Computed values

Calculations on Ba2GaSbO6 [No. 123] (in the unit cell of Ba2InSbO6) with SevenNet-l3i5 (machine-learned potential) (remark: without LO-TO splitting) yield an ω_max(Γ) of 567 cm-1. With MACE-MPA-0 (machine-learned potential), we obtain for cubic perovskite CsCaCl3 [No. 221] a bulk modulus K of 23 GPa. Measurements on it find a bulk modulus of 25.3 GPa (cubic perovskite, 290 K, high-pressure neutron powder diffraction). Calculations on W3Ni2 [No. 139] with EAM (force field) (remark: doubtful: it relaxed to a cell whose proportions differ from the given one's by over 8%) yield a G_VRH of 104.4 GPa, a VRH-averaged elastic modulus E of 268.7 GPa, a ν_VRH of 0.287, a polycrystalline longitudinal sound velocity of 4.743 km s⁻¹, a vt (polycrystal) of 2.594 km s⁻¹ and a θD from the mean sound velocity of 354.7 K. Calculations on LiCoF4 [No. 14] (under uniaxial strain of -3% in the [100] direction) with r2SCAN (remark: not the ground state) yield a lowest ω_opt(Γ) (< 0 if imaginary) of 84.72 cm-1. With PET-OMAD-S (machine-learned potential), we obtain for Hf2NbVSi4 [No. 47] a formation enthalpy of -0.42 eV per atom. Calculations on WMoO6 [No. 74] (at 4.5 gigapascals) with r²SCAN+rVV10 yield a calculated VBM–CBM gap of 0.49 eV. Calculations on Sr2HfZrO6 [No. 38] with PBEsol yield a mean atomic volume of 14.0 A^3/atom. With PBE, we obtain for AgCd2CCl [No. 74] (Ima2 site ordering) a conduction-band effective mass of 0.24 mₑ. Calculations on Pb2SSe [No. 129] (+2.25% [100]/[001] shear strain) with LDA yield an E_strain of 0.522 meV/atom and a stress in shear of 0.305 GPa. Calculations on TaN [No. 189] with PBEsol (remark: doubtful: the k-mesh, or the interpolation on it, may be too coarse) yield a density of states within about 0.2 eV of the Fermi energy of 0.095 states/eV per atom. With PBE+U, we obtain for MgMn3Zn4O8 [No. 8] a mean atomic volume of 13.0 A^3/atom. Calculations on alpha-CuInSe2 with MACE-MPA-0 (machine-learned potential) yield a mean atomic volume of 25.4 A^3/atom. As measured, it has a volume of 24.26 Å³/atom (diffraction). Calculations on Al3As2Sb [Imm2] (+2% biaxial strain in the (001) plane) with PBEsol (remark: without LO-TO splitting) yield an ω_max(Γ) of 342 cm-1. Calculations on In5Sn [No. 155] with PBE yield a formation enthalpy of 0.02 eV per atom. With WC, we obtain for PdCu7In4 [No. 164] a calculated VBM–CBM gap of 0.00 eV. Calculations on Li2SnMoO6 [R3] with AM05 yield a harmonic average of the effective mass of holes over crystal directions of 1.894 mₑ. With RPBE, we obtain for rutile NbO2 a density of states within about 0.2 eV of the Fermi energy of 0.537 states/eV per atom. Calculations on α-cristobalite-type CO2 (at 6 gigapascals) with LDA yield an a-axis length of 3.944 Å, a lattice parameter c of 5.430 Å, a crystallographic density Dx of 3.460 g/cm³, an average nearest-neighbor distance of 1.363 Å and an average distance from the C site to its 4 nearest neighbors of 1.379 Å. In experiments on CO2 (dry ice, Pa-3) at ambient pressure, the density is 1560 kg/m³, or 1.56 g/cm³. With PBEsol, we obtain for LaCrGe2 [Cmcm] (+3.38% shear strain between [100] and [001]) an average nearest-neighbor distance of 2.662 Å, a minimum first-shell distance around Cr of 2.450 Å and a maximum first-shell Cr–neighbour separation r_max of 2.479 Å. Calculations on SnMgO2 [No. 129] with PBE yield a formation enthalpy of -1.71 eV per atom. With PBEsol, we obtain for pyrite-type NiS2 a mean atomic volume of 14.0 A^3/atom. In the lab, it shows a volume of 15.33 Å³/atom (diffraction). Calculations on TiO2(B) [C2/m] with PBEsol yield an εs of 31.0. When TiO2 (phase not stated) is measured, the static permittivity is 100 (typical value). Calculations on zinc-blende BP [F-43m] (-3% biaxial strain in the (001) plane) with B3LYP yield a calculated minimum direct energy gap of 4.774 eV. In the lab, BP (F-43m) shows a smallest direct gap of 4.25 eV (film, photo- and electroreflectance). Calculations on BaPbZr2O6 [Pmm2] (at 2.5 GPa) with PBEsol yield a conduction-band effective mass of 0.65 mₑ. With r2SCAN, we obtain for NaNbO3 [No. 161] a formation enthalpy of -2.74 eV per atom. Experiment gives NaNbO3 (Pbcm) a formation enthalpy of -1315.9 kJ/mol (298 K). Calculations on TaSb2VO10 [No. 38] (+1.5% biaxial strain parallel to (010)) with PBEsol yield an E_strain of 4.435 meV/atom and an average in-plane stress (tensile positive) of 3.186 GPa. With PBEsol, we obtain for BaSrZr2O6 [No. 225] a bulk modulus K of 164 GPa. Calculations on K2MnF4 [I4/mmm] (-0.75% uniaxial strain along [110]) with PBEsol+U yield a maximum spin magnetic moment on a single atom of 4.624 Bohr magnetons. Experiment gives unstrained K2MnF4 (tetragonal, I4/mmm) an ordered moment of 4.5 μB (for Mn, neutron diffraction). With PET-OMat-S (machine-learned potential), we obtain for Ni2PI [No. 187] a mean atomic volume of 16.8 A^3/atom. With PBE, we obtain for ZrSi3O8 [P2/m] a mean atomic volume of 9.3 A^3/atom. Calculations on Zn2GaAl3O8 [No. 8] with MACE-MPA-0+D3(BJ) (machine-learned potential) yield a bulk modulus K of 190 GPa. With LDA, we obtain for MnFePtNi [No. 65] (at 3 gigapascals) (remark: doubtful) a total magnetic moment per atom of 0.79 μB per atom.